Simulation summary

crystal & symmetry & system & method & remark & result & lab value \\
\hline
LuYO3 & P63/mmc & -1.2% [0001] uniaxial strain & DFT-PBEsol & - & volume 14.4 Å³ per atom & - \\
ScNi6AsP3 & P-6m2 & - & DFT-PBE & - & volume 12.6 Å³ per atom & - \\
Zn6S5Se & P-4m2 & +3% [110] uniaxial strain & DFT-PBEsol & - & mean transverse strain -1.099 % & - \\
Ba4SbNbS8 & C2/m & +1.2% [010] uniaxial strain & DFT-PBE & - & lattice constant a 16.55 Å; lattice constant b 5.022 Å; lattice constant c 10.02 Å; density 4.273 g/cm³; mean transverse strain -0.248 % & - \\
Mg2Cd2Te3Se & C2 & - & DFT-PBEsol & - & hole mass (harmonic mean over directions) 0.281 m_e & - \\
Na2O & Fm-3m & +2.4% biaxial strain in the (110) plane & DFT-PBEsol & - & volume 14.6 Å³ per atom & unstrained Na2O (Fm-3m): volume 14.25 Å³/atom (diffraction) \\
SnAgPtMn & F-43m & in the MnPtAgGe lattice & r2SCAN+rVV10 & - & net moment 1.03 μB per atom & - \\
Sn2Se3Te & P-3m1 & on the lattice of Pt2Se3Te & r2SCAN+D3(BJ) & - & mean distance to the nearest neighbour 2.698 Å; mean distance from the Sn site to its 6 nearest neighbours 2.700 Å & - \\
zinc-blende GaSb & F-43m & - & DFT-PBE & - & lattice constant a 6.219 Å; density 5.289 g/cm³; mean distance to the nearest neighbour 2.693 Å & a = 6.096 Å (300 K), density 5.619 g/cm³ (sphalerite) \\
ZrGeO4 & I-4m2 & - & rigid-ion Morse (force field) & doubtful: it relaxed to a cell whose proportions differ from the given one's by over 8%; without LO-TO splitting & top optical phonon 981 cm⁻¹ & ZrGeO4 (I41/a): highest zone-centre phonon 802 cm⁻¹ (powder, Raman spectroscopy) \\
Mo6SbS8 & R-3 & (0001)-plane biaxial strain: +1.5% & GFN1-xTB (tight binding) & - & density of states within about 0.4 eV of the Fermi level 0.563 states/eV per atom; energy relative to the unstrained cell 4.468 meV/atom; mean in-plane stress, positive in tension 2.213 GPa & - \\
Pb3Ge5 & P3m1 & - & PET-OMat-S (machine-learned potential) & without LO-TO splitting & top optical phonon 231 cm⁻¹ & - \\
TaCrC2 & R-3m & - & DFT-PBE & doubtful: it includes the strain energy of another functional's geometry & energy of formation -0.24 eV per atom & - \\
cubic GeTiO3 & - & - & r2SCAN0 & - & computed band gap 4.13 eV & - \\
Ge2ZrSiO6 & P4/mmm & - & SevenNet-0 (machine-learned potential) & without LO-TO splitting & top optical phonon 961 cm⁻¹ & - \\
GaAl5P6 & P31m & (0001)-plane biaxial strain: +0.8% & DFT-PBE & - & strain normal to the (0001) plane -0.365 % & - \\
Li2TaNbO6 & R3 & +0.8% uniaxial strain along [1-100] & DFT-PBEsol & - & volume 10.6 Å³ per atom & - \\
NbHf5N6 & P2/m & - & DFT-r2SCAN & - & density of states within about 0.4 eV of the Fermi level 0.280 states/eV per atom & - \\
ordered Sr0.25Ca0.75F2 & Pm-3m & +2% [111] uniaxial strain & HSE06@PBE & - & computed band gap 9.27 eV & - \\
CuNiCo & Cm & -1% [010] uniaxial strain & DFT-PBEsol & - & longest distance from Co to its first shell of neighbours 2.524 Å; mean transverse strain 0.329 % & - \\
NiPtCoFe & Pmmm & -0.5% [010] uniaxial strain & DFT-PBEsol & - & net moment 1.38 μB per atom & unstrained Fe0.25Co0.25Ni0.25Pt0.25 (alloy, Fm-3m): saturation moment per atom 1.456 μB (50 K, isothermal magnetization curve) \\
MnTiO2Br2 & Pmm2 & +1% biaxial strain in the (001) plane & rev-vdW-DF2 & - & longest distance from O to its first shell of neighbours 2.113 Å; strain normal to the (001) plane -0.900 % & - \\
ordered Cd0.5Zn0.5S & P3m1 & - & DFT-PBEsol & doubtful & static permittivity 9.5 & - \\
TaGeSi & Fdd2 & - & DFT-r2SCAN & - & density 10.09 g/cm³; mean distance to the nearest neighbour 2.560 Å; lattice constant a 4.865 Å; lattice constant b 8.671 Å; lattice constant c 8.788 Å; mean distance from the Ta site to its 10 nearest neighbours 2.776 Å & - \\
K2ReCl3Br3 & R3m & +3% shear strain between [0001] and [1-100] & DFT-PBEsol & - & net moment 0.33 μB per atom & - \\
Co3NiSiPb & P3m1 & -1% [0001] uniaxial strain & DFT-PBE & - & computed band gap 0.00 eV & - \\
PtGe2 & Pnnm & [010]–[100] shear strain: +4.5% & PET-OMat-S (machine-learned potential) & - & energy relative to the unstrained cell 7.571 meV/atom; shear stress 2.855 GPa & - \\
L12 AgCu3 & - & (001)-plane biaxial strain: +1% & AM05 & - & density of states within about 0.2 eV of the Fermi level 0.271 states/eV per atom; energy relative to the unstrained cell 1.190 meV/atom; mean in-plane stress, positive in tension 1.135 GPa & - \\
Ga2BaLi2 & I4/mmm & - & DFT-PBEsol & - & volume 23.2 Å³ per atom & - \\
LaSbTe & P4/nmm & (110)-plane biaxial strain: -1.6% & DFT-PBE & - & strain normal to the (110) plane 0.602 % & - \\
Al5InP6 & Cm & - & revPBE & - & hole mass (harmonic mean over directions) 0.422 m_e & - \\
ilmenite-type TiMgO3 & - & - & PET-MAD-S 1.6 (machine-learned potential) & - & volume 10.2 Å³ per atom & volume 10.25 Å³/atom (diffraction) \\